Simulation summary

Formula; Space group; System; experiment; Functional; Remark; Result
cubic perovskite YRh3B; -; -; -; DFT (PBEsol); -; compression modulus 203 GPa
PbMg3Ti4O12; R-3; (0001) slab; -; DFT (r2SCAN); -; surface energy σ 0.02 J/m²
CsPd2Te3; R-3m; H_i center; -; r2SCAN, against HSE06's band edges; -; "EC − ED 0.40 eV; trap depth of the deepest defect level, relative to the nearest band edge 0.29 eV; E_f(H_i⁺) at the VBM referenced to H2(g) 1.19 eV"
TaBe2C2; P-3m1; -; -; DFT (r2SCAN); -; compression modulus 263 GPa
Ti3AlGeSi4; Cmc2_1; -; -; DFT (r2SCAN); -; formation energy from the elements -0.52 eV per atom
Ba5Sn3; P6_3/mcm; -; Ba5Sn3 (I4/mcm): volume 42.66 Å³/atom (diffraction); r2SCAN+rVV10; -; average volume per atom 43.9 Å³/atom
Rh2TiSn; Fm-3m; (211) slab; -; DFT (r2SCAN); -; surface energy σ 1.44 J/m²
TmHfN2; I4_1/amd; (100) slab; -; DFT (r2SCAN); -; surface energy σ 1.48 J/m²
inverse perovskite Sr3GeO; Pnma; H_i center; -; the study of a defect (r2SCAN+rVV10, against HSE06's band edges); -; ΔEf of the defect at midgap under optimal growth conditions for its formation 0.98 eV
Mn4ScN5; Immm; V_N^{0} center; -; DFT (PBEsol); -; total magnetic moment change ΔM upon vacancy formation 0.64 μB
CaRuO4; Pbcn; -; -; DFT (r2SCAN); -; magnetic moment per atom 0.00 μB per atom
Mg2ZnO3; Pnma; -; -; HSEsol; -; average volume per atom 9.2 Å³/atom
Y3CuSiSe7; P6_3; -; -; DFT (r2SCAN); -; ε∞ (r2SCAN) 7.98
TaZnGa2; I-4m2; -; -; DFT (r2SCAN); -; "shear modulus 89.5 GPa; Young modulus 222 GPa"
Mg4Nb2O9; P-3c1; -; -; DFT (r2SCAN); -; magnetic moment per atom 0.00 μB per atom
Ba3O2(O2); I4/mmm; -; -; DFT (r2SCAN); -; "density ρ 5.73 g cm⁻³; E_compound − E_competing phases 33 meV/atom; E_coh 4.94 eV per atom"
Al4Ge3Sb4SiO24; Pmm2; -; -; r2SCAN+rVV10; -; formation energy from the elements -2.31 eV per atom
Sr2Bi2O7; Imma; -; -; r2SCAN+rVV10; -; E_compound − E_competing phases -58 meV/atom
KPtGa6; P4/mmm; (001) slab; -; DFT (r2SCAN); -; surface energy σ 0.80 J/m²
ErCoSi; Pnma; (101) slab; -; RPBE; on (101), next to Co, Er and Si; RPBE dissociative adsorption energy of N2 (adjacent fragments) -0.85 eV
Ag37Bi2; P-3; -; -; DFT (r2SCAN); -; formation energy from the elements 0.03 eV per atom
ordered Mg0.375Cd0.625O; R-3m; -; -; DFT (r2SCAN); -; formation energy from the elements -1.83 eV per atom
K2Zn13Te14; Cmm2; -; -; r2SCAN+rVV10; -; "density ρ 5.33 g cm⁻³; E_compound − E_competing phases 63 meV/atom; E_coh 2.58 eV per atom; density of states at the Fermi energy 0.11 per eV per atom"
AcPaC2; R-3m; -; -; DFT (r2SCAN); -; "density ρ 10.36 g cm⁻³; E_compound − E_competing phases 177 meV/atom; E_coh 6.49 eV per atom; density of states at the Fermi energy 0.61 per eV per atom"